DFT results

Q: What does PET-OMAD-S (machine-learned potential) give for Al2In2NAs2Sb (Pmm2)?
A: The lowest optical-branch frequency at the BZ center (negative for an imaginary mode) is 46.98 1/cm.

Task: estimate the DFT (PBEsol) result for LaIrSi3 (#107) (ε_biax = -1.5% in the (110) plane).
Answer: N(E) within ~0.2 eV of E_F 0.325 states/eV per atom, strain energy 6.238 meV/atom and avg. in-plane stress (+ = tension) -3.756 GPa

Q: What does r2SCAN meta-GGA give for TlGaSTe (#6) (remark: doubtful: it includes the strain energy of another functional's geometry)?
A: The formation energy per atom is -0.3 eV per atom.

Q: What does PBE+D3(BJ) give for ordered Mg0.25Zn0.75S0.5Te0.5 (#156)?
A: The lowest optical-branch frequency at the BZ center (negative for an imaginary mode) is 27.37 1/cm.

Q: What does r2SCAN meta-GGA give for rocksalt lanthanum arsenide (#225) (at p = 4 GPa)?
A: The atomic volume is 28 A^3/atom.
Experiment gives LaAs (Fm-3m) at ambient pressure a volume of 28.72 Å³/atom (diffraction).

Task: estimate the DFT-LDA result for ordered TaW0.5Mo0.5Se4 (#44) (remark: doubtful: it includes the strain energy of another functional's geometry).
Answer: formation energy per atom -0.7 eV per atom

Q: What does SCC-DFTB (tight binding) give for Si (Ia-3) (+2% biaxial strain in the (001) plane, other dimensions held)?
A: The lowest optical-branch frequency at the BZ center (negative for an imaginary mode) is 174.1 1/cm.

Task: estimate the r²SCAN+SOC result for a two-dimensional crystal of germanium(IV) fluoride (GeF4).
Answer: lowest optical-branch frequency at the BZ center (negative for an imaginary mode) 146.9 1/cm

Q: What does DFT (PBEsol) give for YScSi2O7 (#5) (ε_biax = +3.6% in the (001) plane) (remark: doubtful: two programs disagree under PBEsol)?
A: The direction-averaged hole mass m_h (harmonic mean) is 2.158 m_e.

Task: estimate the DFT (PBE) result for Mg3NCl3 (#221) (remark: doubtful).
Answer: direction-averaged hole mass m_h (harmonic mean) 0.649 m_e

Task: estimate the DFT (PBEsol) result for Na6PBi (#187) (+2.25% biaxial strain parallel to (0001), zero out-of-plane strain) (remark: without LO-TO splitting).
Answer: highest optical phonon frequency at Γ 214 1/cm

Task: estimate the PBE+D3(BJ) result for ZrSnTe4 (#10) ([001] axis strained uniaxially by +3%).
Answer: atomic volume 31 A^3/atom